First-principles data

crystal & symmetry & system & functional & cell volume per atom [Å³/atom] & experimental value \\
\hline
orthorhombic La2O3 & Pbcn, #60 & - & LAK & 18 & La2O3 (Ia-3): volume 18.62 Å³/atom (diffraction) \\
hexagonal ordered W0.5Mo0.5SSe & P-6m2, #187 & at a pressure of 8 GPa & DFT-LDA & 16 & - \\